Cu4Sn2SiGeO12 [R3, No. 146] | MACE-MPA-0 (machine-learned potential) | V/N 10 Å^3/atom
InGaPSb [R3m, No. 160] | PBE+D3(BJ) | V/N 27 Å^3/atom
NaNbO3 [Pm-3m] | r2SCAN | V/N 12 Å^3/atom [measured: volume = 12.24 Å³/atom (diffraction)]
InGa5N6 [Cm], -0.5% biaxial strain in the (001) plane | PBEsol | V/N 12 Å^3/atom
Cd2Zn3Se4Te [Imm2], -3% biaxial strain in the (001) plane | PET-OMAD-S+D3(BJ) (machine-learned potential) | V/N 24 Å^3/atom
Ni6BSi2 [P-62m, No. 189], uniaxial strain ∥ [0001]: -0.8% | PBEsol | V/N 10 Å^3/atom [measured: unstrained Ni6BSi2 (P-62m): volume = 10.38 Å³/atom (diffraction)]
HfNbCN [R3m, No. 160] | CHGNet 0.3.0 (machine-learned potential) | V/N 12 Å^3/atom
SnO [Fm-3m, No. 225] | PBEsol | V/N 16 Å^3/atom [measured: SnO (P4/nmm): volume = 17.46 Å³/atom (diffraction)]
CoNi3GeSi3 [Pm, No. 6] | GFN1-xTB (tight binding) (remark: doubtful: it relaxed to a cell whose proportions differ from the given one's by over 8%) | V/N 13 Å^3/atom
YbReMnSb2 [P3m1, No. 156], uniaxial strain ∥ [0001]: +1.5% | PBE | V/N 23 Å^3/atom
PdSi [P4/nmm, No. 129] | PBE | V/N 14 Å^3/atom [measured: PdSi (Pnma): volume = 14.51 Å³/atom (diffraction)]
KPbCl3 [Pm-3m, No. 221] | SevenNet-l3i5 (machine-learned potential) | V/N 37 Å^3/atom
LiF [Fm-3m] | r2SCAN+SOC | V/N 8 Å^3/atom [measured: volume = 8.17 Å³/atom (diffraction)]
rock-salt ZrN, under biaxial strain of +0.8% in the (001) plane | WC | V/N 12 Å^3/atom [measured: unstrained ZrN (Fm-3m): volume = 11.99 Å³/atom (diffraction)]
MnNb2O6 [P4_2/mnm, No. 136] | CHGNet 0.3.0 (machine-learned potential) | V/N 12 Å^3/atom [measured: MnNb2O6 (Pbcn): volume = 11.73 Å³/atom (diffraction)]
Cd3SSeTe [Cm], Cm order with 57% unlike pairs | PET-OMat-S (machine-learned potential) | V/N 31 Å^3/atom